- InGaAlN3 (P3m1): rSCAN electron effective mass m* 0.17 m0
- WMoSe2Te2 (Cm): GLLB-SC electron effective mass m* 0.52 m0
- NbP (I41md), +1.6% uniaxial strain along [110]: DFT (r2SCAN) lattice parameter a 3.363 Å, lattice constant c 11.37 Å, ρ 6.402 g/cm^3, average nearest-neighbour interatomic distance 2.537 Å, shortest Nb–neighbor distance in the first coordination shell 2.537 Å, distance from Nb to its farthest first-shell neighbor 2.573 Å [lab value: unstrained NbP (I41md): a = 3.331, c = 11.365 Å; unstrained NbP (tetragonal, I41md): density 6.5 g/cm³ (298 K)]
- Pb₂MgMoO₆ (Fm-3m): DFT-PBE ρ 8.111 g/cm^3, average nearest-neighbour interatomic distance 2.126 Å, lattice parameter a 8.023 Å, minimum distance from Pb to any other atom 2.838 Å
- cobalt monogermanide (P6₃/mmc): LAK (remark: doubtful: it includes the strain energy of another functional's geometry) relative energy vs. the P213 polymorph 440.9 meV atom⁻¹
- SiGe7 (P-43m), -2% biaxial strain in the (110) plane: DFT (r2SCAN) (remark: without LO-TO splitting) top zone-centre optical mode 410 cm^-1
- CaMnTe₂ (C2/m): HSE03 net magnetic moment μ 0.00 Bohr magnetons per atom
- Ir₇Pt (Cmmm), (010)-plane biaxial strain: -1.2%: DFT-PBEsol mean atomic volume 14.0 A^3/atom
- hexagonal FeSe (P63/mmc): DFT-PBE (remark: without LO-TO splitting) top zone-centre optical mode 179 cm^-1
- ordered Mg₀.₂₅Cd₀.₂₅Zn₀.₅S (P3m1): DFT-PBE mean atomic volume 22.3 A^3/atom
- ordered Hf₀.₇₅Ti₀.₂₅O₂ (C222), +2% (001) biaxial strain, out-of-plane dimension fixed: DFT-PBE (remark: doubtful) hole eff. mass (directional harmonic avg.) 2.615 m0
- ordered NbReSe₃.₅Te₀.₅ (Pm), (001)-plane biaxial strain: +1.5%: PBE+D3(BJ) distance from Se to its farthest first-shell neighbor 2.633 Å, relative change in the (001) interplanar spacing -0.813 %
- B₄N₃P (P-6m2): GFN1-xTB (tight binding) (remark: doubtful: it relaxed to a cell whose proportions differ from the given one's by over 8%) min. optical phonon freq. at Γ (imag. as negative) -728.1 cm^-1
- Zr₂Co₃Ge (P6₃/mmc): DFT-PBE heat of formation -0.50 eV atom⁻¹
- B2 TiZn, (001)-plane biaxial strain: +0.8%: WC (remark: without LO-TO splitting) top zone-centre optical mode 230 cm^-1
- CoPt (P6₃/mmc), AFM, alternating (10-10) planes: DFT-PBEsol near-Fermi-level density of states (DOS, window half-width ≈ 0.4 eV) 1.734 states/eV per atom, largest single-site spin moment (m_max) 1.730 μ_B, total energy with respect to the ferromagnetically initialised solution 264.8 meV per Co atom [lab value: CoPt (CuAuI type, P4/mmm): ordered moment 1.6 μB (for Co, atomically ordered)]
- Ta₂NbSi₆ (C222), (001)-plane biaxial strain: +1%: PET-OMat-S (machine-learned potential) total energy per atom referenced to zero strain 3.183 meV atom⁻¹, average in-plane normal stress (+ tensile, − compressive) 3.388 GPa
- Hf₃S₄Se₂ (Cm), (010)-plane biaxial strain: -0.5%: PBE+D3(BJ) hole eff. mass (directional harmonic avg.) 0.400 m0, total energy per atom referenced to zero strain 0.404 meV atom⁻¹, average in-plane normal stress (+ tensile, − compressive) -0.483 GPa
- Sr₂Zr₂Ir₄Ga (C2/m): DFT (r2SCAN) near-Fermi-level density of states (DOS, window half-width ≈ 0.2 eV) 0.548 states/eV per atom
- cubic strontium titanate (Pm-3m), optimized from Pm-3m input geometry: GW (G0W0@PBE) theoretical direct band gap 3.736 eV [lab value: smallest direct gap 3.75 eV (cubic perovskite)]
- SnSi₅Ge₆ (P-4m2), [110]–[001] shear strain: +1.12%: DFT-PBE hole eff. mass (directional harmonic avg.) 0.101 m0, total energy per atom referenced to zero strain 0.532 meV atom⁻¹, shear stress τ 0.659 GPa
- La₂PN (P4/mmm): optB88-vdW heat of formation -1.42 eV atom⁻¹
- HfTaO4 (P21/c): MACE-MPA-0 (machine-learned potential) min. optical phonon freq. at Γ (imag. as negative) 53.34 cm^-1
- ordered HgGa₀.₅Al₀.₅O₂ (P2/m), pressure: 7.5 GPa: DFT-PBE mean atomic volume 12.5 A^3/atom
- sodium bismuth sulfide (R-3m), (0001)-plane biaxial strain: -1.6%: DFT (LDA) electron effective mass m* 0.22 m0
- Sc₂TaBiO₈ (I-4), in the Sc₂TaNbO₈ lattice: DFT (r2SCAN) electron effective mass m* 1.21 m0
- ordered NbSe₁.₅Te₀.₅, sheet, under an in-plane biaxial strain of +2%: rev-vdW-DF2 near-Fermi-level density of states (DOS, window half-width ≈ 0.2 eV) 0.865 states/eV per atom
- magnesium oxide (P4₂/mnm): GW (G0W0@PBE) theoretical energy gap 5.69 eV [lab value: MgO (Fm-3m): band gap 8.0 eV (probably optical gap)]
- ordered W₀.₂₅Mo₀.₇₅N (C2/m), (100)-plane biaxial strain: -2.4%: DFT (r2SCAN) (remark: doubtful: the cell may not be fully relaxed) shortest Mo–neighbor distance in the first coordination shell 2.163 Å, distance from Mo to its farthest first-shell neighbor 2.170 Å
- ordered W₀.₅Mo₀.₅O₃, sheet, under an in-plane biaxial strain of -1%: DFT (r2SCAN) (remark: doubtful) ionisation energy 9.11 eV
- copper(I) selenide (Pn-3m): DFT-PBEsol lattice parameter a 5.148 Å, ρ 5.015 g/cm^3, average nearest-neighbour interatomic distance 2.229 Å, shortest Se–neighbor distance in the first coordination shell 2.229 Å, distance from Se to its farthest first-shell neighbor 2.229 Å [lab value: Cu2Se (cubic, Fm-3m): density 6.71 g/cm³]
- Cs₂Ag₂TiSe₄ (P4₂/mcm): PET-MAD-S 1.6 (machine-learned potential) elastic stiffness constant C44 12.12 GPa, ν (Hill average) 0.268, polycrystalline longitudinal sound velocity 2.878 km s⁻¹, aggregate shear-wave velocity VS 1.619 km s⁻¹, elastic Debye temperature θD 171.5 K